## RbO₂I [#63]
HSE06 results
volume per atom: 22.3 Å3/atom

## ZnSe [#129]
r2SCAN+rVV10+SOC results
volume per atom: 22.3 Å3/atom
expt.: ZnSe (F-43m): volume 22.55 Å³/atom (diffraction)

## Y₃IrO₇ [#63]
SevenNet-0 (machine-learned potential) results
volume per atom: 13.1 Å3/atom

## Cd3Zn2S3Te2 [I-4m2]
HSE06 results
volume per atom: 26.8 Å3/atom